Computed values

Compound & Space group & System & experimental value & Method & Result \\
\hline
CrNb5O6 & P4/mmm & - & - & DFT-r2SCAN & elastic shear modulus 143 GPa; E 357 GPa \\
As2GaIn2LiTe2 & P-4m2 & - & - & r2SCAN+rVV10 & elastic shear modulus 18 GPa; E 48 GPa \\
Ca2O16RbTh2Ti4V & P-1 & - & - & DFT-r2SCAN & maximum magnetic moment on an individual atom 1.37 Bohr magnetons; magnetization 0.00 T; min(E_non-FM) − EFM -10 meV per magnetic atom \\
B6Ba2MgO12 & R-3 & (01-15) slab & - & DD-RSH-CAM, as a correction to r2SCAN & DD-RSH-CAM electron affinity -0.24 eV \\
Bi7LaO24SbSc7 & R3 & - & - & DFT-r2SCAN & theoretical density 7.24 g/cm3; formation energy with respect to competing phases 76 meV/atom; cohesive energy (E_coh) 5.48 eV per atom \\
Nb10NiSi5 & I422 & - & - & DFT-r2SCAN & magnetic moment per atom 0.00 μB/atom \\
CrLiO4Si & Imma & - & - & r2SCAN+U & ΔHf -2.67 eV per atom \\
AsGaGe4Ta3 & C2 & - & - & DFT-r2SCAN & mean atomic volume 16.1 Å³ per atom \\
Al4PtRh & P4/mmm & - & - & DFT-r2SCAN & ΔHf -0.84 eV per atom \\
SV & P2/m & - & SV (P63/mmc): volume 14.21 Å³/atom (diffraction) & DFT-r2SCAN & mean atomic volume 18.5 Å³ per atom \\
NbNiPd2 & I4/mmm & - & - & DFT-r2SCAN & magnetic moment per atom 0.00 μB/atom \\
Pd3S8 & R-3 & - & - & DFT-r2SCAN & theoretical density 4.74 g/cm3; formation energy with respect to competing phases 57 meV/atom; cohesive energy (E_coh) 3.49 eV per atom; DOS(EF) 0.39 per eV per atom \\
Tl2CuAsO4 & P21 & - & - & DFT-r2SCAN & mean atomic volume 17.7 Å³ per atom \\
Hf2ZrNi2 & C2/m & - & - & DFT-r2SCAN & magnetic moment per atom 0.00 μB/atom \\
InSb3Se6 & P21/m & - & - & the study of doping limits (r2SCAN+rVV10, against HSE06's band edges) & n-type dopability limit below the conduction-band minimum (CBM) 0.24 eV; Fermi-level limit for hole doping, measured upward from the top of the valence band -0.60 eV \\
CrLu2O6 & Pc & - & - & DFT-r2SCAN & ΔHf -2.98 eV per atom \\